Calculated properties

When MgSiO3 (R-3) is measured, the highest zone-centre phonon is 802 cm⁻¹ (powder, 293 K, Raman spectroscopy). When akimotoite (magnesium metasilicate) is calculated with rigid-ion Morse (force field) (remark: without LO-TO splitting), the highest-frequency Γ mode without LO–TO splitting is 919 cm-1. When SrGeN₂O₈ in C2/m, no. 12 is calculated with r2SCAN+D3(BJ)-ATM, the CBM effective mass is 0.66 m0. When TaAuAl in P6₃/mmc, no. 194 is calculated with r2SCAN, the enthalpy of formation is -0.22 eV atom⁻¹. When Ca2CuGa in Fm-3m is calculated with PET-OMat-S (machine-learned potential) (remark: without LO-TO splitting), the highest-frequency Γ mode without LO–TO splitting is 188 cm-1. We ran LDA on SnPtS₄ in P3̄m1, no. 164 and found that its directional harmonic mean hole mass ⟨1/m_h*⟩⁻¹ is 1.180 m0. When Ta2Si (I4/mcm) is measured, the band gap is 0 eV (metallic, no gap). When Ta2Si in P63/mmc is calculated with HSE06, the calculated band gap is 0.00 eV. We ran r2SCAN on HfNb₂VN₄ in P3m1, no. 156 and found that its electron-phonon resistivity at 300 K is 39.5 μΩ cm. We ran MACE-MPA-0 (machine-learned potential) on TiMo₂Al₂ in P4/mbm, no. 127 and found that its G_H is 83.79 GPa, its Young's modulus (Voigt–Reuss–Hill average) is 222.4 GPa, its elastic constant C11 is 278.2 GPa, its elastic constant C12 is 185.3 GPa, its elastic constant C13 is 167.4 GPa and its elastic constant C33 is 333.9 GPa. When NaInSnF₆ in P312, no. 149 is calculated with PBEsol, the lowest zone-center optical phonon frequency (negative if imaginary) is 51.16 cm-1, the ⟨ε_∞⟩ is 2.551, the orientationally averaged refractive index in the long-wavelength limit is 1.597 and the Δn (n_e − n_o) is 0.028. When Sr₂CaMgO₄ in I4̄m2, no. 119 is calculated with SevenNet-l3i5 (machine-learned potential) (remark: doubtful: the cell and its end members may not have kept one structure), the mixing enthalpy with respect to I41/amd SrCaO₂ and I41/amd SrMgO₂ is 24.33 meV atom⁻¹. When Hg₂MgZn₃S₆ in Cm, no. 8 ([001], [010] shear strain component = +6.75%) is calculated with r2SCAN+D3(BJ), the strain-induced change in total energy is 6.699 meV atom⁻¹ and the shearing stress (τ) is 1.468 GPa. We ran LDA on FrNa₂AsSe₄ in I4̄2m, no. 121 and found that its atomic volume is 30.4 Å3/atom. When TiNbP₂ in R3m, no. 160 is calculated with PBEsol (remark: without LO-TO splitting), the highest-frequency Γ mode without LO–TO splitting is 405 cm-1. When TaRhNiCu in I4̄m2, no. 119 is calculated with MACE-MPA-0 (machine-learned potential), the lowest zone-center optical phonon frequency (negative if imaginary) is 138.1 cm-1. Experiment gives AlN (2H, P63mc) a band gap of 6.2 eV (300 K). When B1 aluminium nitride is calculated with AM05, the calculated band gap is 4.53 eV. We ran r2SCAN on L12 Pt3Ni in Pm-3m and found that its atomic volume is 14.3 Å3/atom.